First-principles data

Formula & Symmetry & Case & measured & Functional & Result \\
\hline
BaSnO3 & R-3 & - & BaSnO3 (Pm-3m): shear modulus = 99.9 GPa (ceramic, 298 K, 95% dense); BaSnO3 (cubic, Pm-3m): Young's modulus = 244 GPa (ceramic) & DFT-r2SCAN & shear modulus 40 GPa; Young's modulus 106 GPa \\
Ca$_3$Ga$_5$ & Cmcm & - & - & DFT-r2SCAN & energy of formation -0.59 eV per atom \\
Ba$_3$SnN & P6$_3$/mmc & (11-20) facet & - & r2SCAN+rVV10 & surface energy 0.61 J/m² \\
CaZn$_2$ & Imma & - & - & DFT-r2SCAN & shear modulus 27 GPa; Young's modulus 69 GPa \\
Ga$_5$Co$_2$Nd & Immm, #71 & - & - & DFT-r2SCAN & energy of formation -0.39 eV per atom \\
CuAlSnSe$_4$ & I-4 & - & - & DFT-r2SCAN & density 4.95 g/cm³; energy above competing phases 4 meV/atom; cohesive energy 3.59 eV/atom \\
WC-type ZrSe & - & - & - & DFT-r2SCAN & energy of formation -1.56 eV per atom \\
Sc$_3$Ir$_4$Zn & Im-3m & - & - & DFT-r2SCAN & bulk modulus 187 GPa \\
Ta$_3$Fe$_7$NiPt & P3m1 & - & - & DFT-r2SCAN & density 12.55 g/cm³; energy above competing phases 55 meV/atom; cohesive energy 5.71 eV/atom; states at Fermi level 1.03 per eV per atom \\
β-Sr$_2$GeN$_2$ & - & - & - & r2SCAN+rVV10 & energy of formation -0.87 eV per atom \\
hydrogen chloride & Cmc2$_1$ & - & - & diffusion Monte Carlo on cohesion (with LDA's fixed nodes) & cohesive energy by diffusion Monte Carlo 2.43 eV per atom \\
Mn2FeSbO6 & R3 & - & Mn2FeSbO6 (ilmenite-type, Fe/Sb disordered, R-3): saturation moment per atom = 0.435 μB (ceramic, 10 K, SQUID magnetometry) & r2SCAN+U & largest atomic moment 4.17 μB; magnetisation 0.51 T; lead of parallel spins over the best other order -99 meV per magnetic atom \\